Computed values

Task: estimate the DFT (r2SCAN) result for MgMnIrO6 [P312].
Answer: D_calc 6.46 g cm⁻³, formation energy with respect to competing phases 56 meV/atom and cohesive energy (E_coh) 4.87 eV atom⁻¹

Q: What does DFT (r2SCAN) give for tetragonal Si3O4F4 [I-42d, tetragonal]?
A: The r2SCAN high-frequency relative permittivity is 1.25.

Q: What does r2SCAN+rVV10 give for hexagonal KCd2Zn2Sb3 [P63/mmc, hexagonal]?
A: The mean atomic volume is 28.9 Å³/atom.

Task: estimate the DFT (r2SCAN) result for trigonal ThZnAs2 [P3m1, trigonal].
Answer: formation energy from the elements -0.86 eV atom⁻¹

Q: What does DFT (r2SCAN) give for Na2Te [Fm-3m]?
A: The formation energy from the elements is -1.13 eV atom⁻¹.
Experiment gives it a formation enthalpy of -349.4 kJ/mol (298 K).

Q: What does DFT (PBE) give for Mn2F5 [P-1]?
A: The maximum on-site magnetic moment is 3.83 μB, the saturation magnetisation μ_0M_s is 0.00 T and the energy of the lowest non-ferromagnetic order relative to the ferromagnetic state is -20 meV per magnetic atom.

Task: estimate the hybrid DFT (HSE06) result for rhombohedral NaBr2 [R-3m, rhombohedral].
Answer: computed band gap 2.89 eV

Q: What does r2SCAN+rVV10 give for trigonal LuAsOBr [P-3m1, trigonal]?
A: The net magnetic moment μ is 0.00 μ_B/atom.

Task: estimate the r2SCAN+rVV10 result for rhombohedral Zn6Sb5 [R-3c, rhombohedral].
Answer: formation energy from the elements -0.02 eV atom⁻¹

Q: What does r2SCAN+rVV10 give for Hg2CdZnSe4 [I-42m]?
A: The net magnetic moment μ is 0.00 μ_B/atom.

Q: What does DFT (r2SCAN) give for orthorhombic Rb2OsO4 [Cmc21, orthorhombic]?
A: The net magnetic moment μ is 0.00 μ_B/atom.

Q: What does r2SCANh give for CrF2 [Pbca]?
A: The mean atomic volume is 12.3 Å³/atom.
Measurements on CrF2 (P21/c) find a volume of 12.96 Å³/atom (diffraction).

Q: What does r2SCAN+U+rVV10 give for orthorhombic Sr2Co2O5 [Pnma, orthorhombic]?
A: The formation energy from the elements is -2.08 eV atom⁻¹.

Q: What does PBEsol+DMFT at 600 K with a fixed double counting give for Ti4FeSi3 [I4/mcm] (double counting: fixed, kelvin: 600)?
A: The magnetic-ion character at the poorer band edge in DMFT, set to 0 if gapless or if a wide band determines the gap is 0.0 %.

Task: estimate the r2SCAN+rVV10 result for rhombohedral Mg7Bi5 [R-3m, rhombohedral].
Answer: mean atomic volume 27.6 Å³/atom

Task: estimate the r2SCANh result for melilite-type Ba2MgGe2O7.
Answer: net magnetic moment μ 0.00 μ_B/atom

Task: estimate the DFT (r2SCAN) result for Ag2NiSnS4 [I-42m].
Answer: D_calc 4.88 g cm⁻³ and cohesive energy (E_coh) 3.48 eV atom⁻¹

Task: estimate the DFT (r2SCAN) result for rhombohedral Ca3EuN2H2 [R3m, rhombohedral].
Answer: mean atomic volume 16.4 Å³/atom

Task: estimate the DFT (r2SCAN) result for tetragonal Ba2MnSbO6 [I4/mmm, tetragonal].
Answer: net magnetic moment μ 0.40 μ_B/atom

Task: estimate the r2SCAN+rVV10 result for orthorhombic PdTeS [P212121, orthorhombic].
Answer: computed band gap 0.20 eV

Q: What does DFT (PBE) give for trigonal Li6OS2 [P-3m1, trigonal]?
A: The D_calc is 1.72 g cm⁻³ and the cohesive energy (E_coh) is 3.53 eV atom⁻¹.

Task: estimate the DFT (r2SCAN) result for tetragonal AgIn5Se8 [P-42m, tetragonal].
Answer: D_calc 5.35 g cm⁻³, formation energy with respect to competing phases -1 meV/atom and cohesive energy (E_coh) 3.15 eV atom⁻¹

Task: estimate the DFT (r2SCAN) result for MoFeB [Pnma].
Answer: net magnetic moment μ 0.00 μ_B/atom

Q: What does DFT (r2SCAN) give for LiCa2In [Cmcm]?
A: The net magnetic moment μ is 0.00 μ_B/atom.

Q: What does r2SCAN+rVV10 give for tetragonal Mg4Os2Be [I4/mmm, tetragonal] (remark: the magnetic order is undecided)?
A: The net magnetic moment μ is 0.14 μ_B/atom.

Task: estimate the DFT (r2SCAN) result for orthorhombic Ni4GaSi [Pmn21, orthorhombic].
Answer: mean atomic volume 11.0 Å³/atom

Task: estimate the hybrid DFT (HSE06) result for hexagonal Li2CuN [P63/mmc, hexagonal].
Answer: computed minimum direct energy gap 1.12 eV, D_calc 3.55 g cm⁻³ and formation energy with respect to competing phases 14 meV/atom

Q: What does hybrid DFT (HSE06) give for monoclinic Ba2Ag2PdS4 [C2/m, monoclinic]?
A: The computed minimum direct energy gap is 2.81 eV.

Task: estimate the DFT (PBE) result for LiScAsH [P-6m2].
Answer: mean atomic volume 12.8 Å³/atom

Q: What does hybrid DFT (HSE06) give for monoclinic Rb2Ba2W3O12 [C2, monoclinic]?
A: The computed minimum direct energy gap is 6.11 eV.

Task: estimate the r2SCAN+U+rVV10 result for monoclinic MoICl6 [C2/m, monoclinic].
Answer: formation energy from the elements -0.65 eV atom⁻¹

Q: What does r2SCAN+rVV10 give for La2I [P63/mmc] (no spin)?
A: The D_calc is 6.03 g cm⁻³, the cohesive energy (E_coh) is 4.06 eV atom⁻¹ and the DOS at the Fermi level is 1.985 per eV per atom.